DFT results

At the DFT-LDA level, TiMo$_{7}$ intermetallic (P2/m, No. 10) shows a density of electronic states g(E) within roughly 0.4 eV on either side of the Fermi level of 0.600 states/eV per atom.
According to rVV10, an I$_\text{Cl}$ center in BaBi$_{4}$Cl$_{2}$O$_{6}$ (I4/mmm, No. 139) (1 in 4) has a density of electronic states g(E) within roughly 0.4 eV on either side of the Fermi level of 0.207 states/eV per atom.
According to HSE12s, a Mn$_\text{Ir}$ center (next to 12 Ir) in Ir$_{7}$Ni intermetallic (Fm$\bar{3}$m, No. 225) (1 in 28) (remark: doubtful: the run may have ended in a false, metastable or unconverged electronic or spin state) has a density of electronic states g(E) within roughly 0.4 eV on either side of the Fermi level of 0.540 states/eV per atom, a spin polarisation near the Fermi level of -8.15 %, a total spin magnetic moment of the cell of 13.12 Bohr magnetons and a largest atomic spin magnetic moment of 4.306 Bohr magnetons.
According to r2SCAN meta-GGA, Mg$_{2}$La$_{3}$Ag intermetallic (C2/m, No. 12) has a density of electronic states g(E) within roughly 0.4 eV on either side of the Fermi level of 0.973 states/eV per atom.
According to DFT (PBEsol), V substituting for Ti (site 2 of 2) in gamma-Ti3O5 (C2/c) (1 in 12) has a density of electronic states g(E) within roughly 0.4 eV on either side of the Fermi level of 0.639 states/eV per atom, a spin polarisation near the Fermi level of -3.02 %, a total spin magnetic moment of the cell of 1.472 Bohr magnetons and a largest atomic spin magnetic moment of 1.468 Bohr magnetons.
At the DFT (PBEsol) level, Ni$_{3}$Al$_{2}$ intermetallic (Fdd2, No. 43) shows a density of electronic states g(E) within roughly 0.4 eV on either side of the Fermi level of 0.628 states/eV per atom.
According to HSE06 hybrid DFT, a neutral Y vacancy (3-fold site) in Y5Pd2Ag (Fmmm) (32-atom cell) has a density of electronic states g(E) within roughly 0.4 eV on either side of the Fermi level of 0.844 states/eV per atom.
At the optB88-vdW level, a Vac$_\text{Zr}^{0}$ center (14-fold site) in ScZr$_{2}$Fe intermetallic (P4mm, No. 99) (32-atom cell) shows a density of electronic states g(E) within roughly 0.4 eV on either side of the Fermi level of 1.059 states/eV per atom.
According to BEEF-vdW, a Pt$_\text{Se}^{0}$ center (next to 2 Sn and 1 Ti) in TiSn$_{2}$PtSe$_{8}$ (titanium tin platinum selenide) (P2/m, No. 10) (24-atom cell) has a density of electronic states g(E) within roughly 0.4 eV on either side of the Fermi level of 0.235 states/eV per atom.
At the LAK level, a Zn$_\text{Al}$ center in Mg$_{4}$AlSn intermetallic (P4/mmm, No. 123) (1 in 4) shows a density of electronic states g(E) within roughly 0.4 eV on either side of the Fermi level of 0.324 states/eV per atom.
According to r2SCAN meta-GGA, a Pd$_\text{Co}^{0}$ center in CoPdGe$_{4}$ (cobalt palladium germanide) (R$\bar{3}$m, No. 166) (24-atom cell) has a density of electronic states g(E) within roughly 0.4 eV on either side of the Fermi level of 0.354 states/eV per atom.
At the r2SCAN meta-GGA level, InAg$_{6}$Ga intermetallic (P4/mmm, No. 123) shows a density of electronic states g(E) within roughly 0.4 eV on either side of the Fermi level of 0.296 states/eV per atom.
At the HSE06+D3(BJ) level, a Se$_\text{i}^{0}$ center in Hf$_{3}$Se$_{5}$Sn$_{2}$Te$_{5}$ (P1, No. 1) (30-atom cell) shows a density of electronic states g(E) within roughly 0.4 eV on either side of the Fermi level of 0.197 states/eV per atom.
According to r2SCAN meta-GGA, Si substituting for Ga in B2 CoGa (Pm-3m) (1 in 16) has a density of electronic states g(E) within roughly 0.4 eV on either side of the Fermi level of 0.471 states/eV per atom, a spin polarisation near the Fermi level of 24.01 %, a total spin magnetic moment of the cell of 6.991 Bohr magnetons and a largest atomic spin magnetic moment of 0.749 Bohr magnetons.
Measurements on SrCr2As2 (I4/mmm) find an ordered moment of 1.9 μB (polycrystal, for Cr, 12 K, neutron powder diffraction). At the r2SCAN+rVV10 level, SrCr$_{2}$As$_{2}$ (strontium chromium arsenide) (I4/mmm, No. 139) (remark: not the ground state) shows a density of electronic states g(E) within roughly 0.4 eV on either side of the Fermi level of 0.567 states/eV per atom, a spin polarisation near the Fermi level of -12.55 % and a largest atomic spin magnetic moment of 2.859 Bohr magnetons.
At the DFT (PBEsol) level, Sr$_{3}$Cu$_{2}$Ga$_{7}$ intermetallic (C2/m, No. 12) shows a density of electronic states g(E) within roughly 0.4 eV on either side of the Fermi level of 0.398 states/eV per atom, a Hill shear modulus of 39.93 GPa, an E$_{VRH}$ of 98.30 GPa, a Poisson's ratio (Voigt–Reuss–Hill average) of 0.231, a polycrystalline longitudinal sound velocity of 4.288 km/s and a v$_{t}$ (polycrystal) of 2.537 km/s.
According to DFT (PBEsol), Au substituting for Ag (site 2 of 4) in AgAl (Fmm2) (1 in 12) (remark: doubtful: it relaxed to a cell whose proportions differ from the given one's by over 8%) has a density of electronic states g(E) within roughly 0.4 eV on either side of the Fermi level of 0.345 states/eV per atom.
According to DFT (PBEsol), Hf substituting for Ti (14-fold site) in Ti2Fe4AlGa (Pmma) (25% Hf) (remark: doubtful: it relaxed to a cell whose proportions differ from the given one's by over 8%) has a density of electronic states g(E) within roughly 0.4 eV on either side of the Fermi level of 1.107 states/eV per atom, a spin polarisation near the Fermi level of -28.54 %, a total spin magnetic moment of the cell of 1.944 Bohr magnetons and a largest atomic spin magnetic moment of 0.448 Bohr magnetons.
At the DFT (PBEsol) level, a Mn$_\text{V}$ center (next to 8 V) in V$_{7}$Ru intermetallic (Im$\bar{3}$m, No. 229) (1 in 28) shows a density of electronic states g(E) within roughly 0.4 eV on either side of the Fermi level of 1.183 states/eV per atom.
According to r2SCAN meta-GGA, a Ga$_\text{Cu}$ center in L12-ordered Au$_{3}$Cu (1 in 8) has a density of electronic states g(E) within roughly 0.4 eV on either side of the Fermi level of 0.294 states/eV per atom.
At the r2SCAN+SOC level, a Vac$_\text{W}^{0}$ center (8-fold site) in W$_{2}$B$_{3}$ (tungsten boride) (Imm2, No. 44) (25-atom cell) shows a density of electronic states g(E) within roughly 0.4 eV on either side of the Fermi level of 0.232 states/eV per atom.
At the HSE06 hybrid DFT level, an In$_\text{Ag}$ center in SrAg$_{3}$Al$_{2}$ intermetallic (P6/mmm, No. 191) (1 in 18) shows a density of electronic states g(E) within roughly 0.4 eV on either side of the Fermi level of 0.373 states/eV per atom.
According to r2SCAN+SOC, a Sn$_\text{In}$ center in CsCl-type InRh (1 in 16) has a density of electronic states g(E) within roughly 0.4 eV on either side of the Fermi level of 0.511 states/eV per atom.
At the HISS level, Ti3TaGe2Si6 (C222) shows a density of electronic states g(E) within roughly 0.4 eV on either side of the Fermi level of 0.201 states/eV per atom.